Simulation summary

crystal; space group; system; functional; remark; theoretical band gap Eg [eV]; experiment
TiSi2-type RuAl2; -; under uniaxial strain of -2% in the [100] direction; MS2; doubtful: the gap is so narrow that the bands may be crossed or inverted; 0.08; unstrained RuAl2 (Fddd): band gap 0.3 eV (polycrystal, 95% dense, Arrhenius fit of resistivity above 500 K)
LiAg7O4; C2/m; -; mBJ; -; 0.94; -